Calculated properties

A neutral Fe-site vacancy (V_Fe) in Sr2FeH6 (Fm-3m, #225) (36-atom simulation cell) was studied in GGA-PBEsol, where its calculated maximum bandgap in the neighbourhood of the Fermi energy equals 0.874 eV and its calculated ε(lowest unoccupied) − ε(highest occupied) equals 0.000 eV. h-GaTe was studied in DFT-LDA (remark: doubtful: it includes the strain energy of another functional's geometry), where its formation energy per atom equals -0.3 eV/atom. In experiments on GaTe (C2/m), the formation enthalpy is -78.8 kJ/mol (298 K, calorimetry). Ta3NbV2N6 (P3, #143) was studied in GGA-PBE, where its average DOS within approximately ±0.4 eV of the Fermi level equals 0.205 states/eV per atom and its mixing enthalpy with respect to P-6 TaVN2 and P-6 TaNbN2 equals 14.15 meV/atom. Within PBE+D3(BJ), a free-standing 2D crystal of SnSTe (P3m1, #156) (2 layers thick) is found to have an average DOS within approximately ±0.2 eV of the Fermi level of 0.339 states/eV per atom. Within r²SCAN, a neutral native Ge interstitial (Ge_i) in LaAl2Ge2 (P-3m1, #164) (biaxial ε_∥ = -1.5% on (0001), 45 atoms/cell) is found to have an average DOS within approximately ±0.4 eV of the Fermi level of 0.352 states/eV per atom. A neutral Al vacancy in AlCu (R-3m) (32-atom cell, Al-rich) was studied in GGA-PBE, where its E_form equals 1.2 eV. Within r²SCAN, a neutral Ti-site vacancy (V_Ti) in Ti2CN (R-3m, #166) (28-atom simulation cell) is found to have an average DOS within approximately ±0.4 eV of the Fermi level of 0.208 states/eV per atom. Within GGA-PBEsol, a (11-20)-oriented InGaPAs surface (P3m1, #156) (film thickness 6.1 Å) is found to have a calculated direct band gap of 1.175 eV. Within GGA-PBE, a (100) film of HfO2 (about 10 Å thick, with S for the outermost O) is found to have an ionization energy of 6.6 eV. Within PET-MAD-S 1.6 (machine-learned potential), a (110)-oriented TiMoN surface (I41md, #109) (film thickness 7.4 Å) is found to have a specific surface energy of 3.2 J/m². Within GGA-PBEsol, a (11-20)-oriented Ga3P2As surface (P3m1, #156) (film thickness 7.8 Å) is found to have a specific surface energy of 0.8 J/m². A free-standing 2D crystal of Ga2TeSe (R3m, #160) (2 layers thick) was studied in HSE06@PBE, where its calculated band gap E_g equals 1.6 eV. As measured, GaTe0.5Se0.5 (alloy, monoclinic, C2/m) has a band gap of 1.8 eV (nanostructure, photoluminescence). A neutral Si-site vacancy (V_Si) in MoSiC2 (P63mc, #186) (32 atoms per supercell, pure elements as reference) was studied in MACE-MPA-0 (machine-learned potential), where its E_form equals 4.7 eV. Within GGA-PBE, ZnGeN2 (R3m) is found to have a unit-cell parameter a of 3.223 Å and a cell parameter along the c axis of 15.97 Å. The neutral H interstitial (H_i) in M'-YTaO4 (P2/c, #13) (24-atom simulation cell) was studied in GGA-PBE, where its net magnetic moment of the simulation cell (spin only) equals 1 μB. Pt6SiGe2 (P-6, #174) was studied in DFT-LDA, where its average DOS within approximately ±0.4 eV of the Fermi level equals 0.214 states/eV per atom.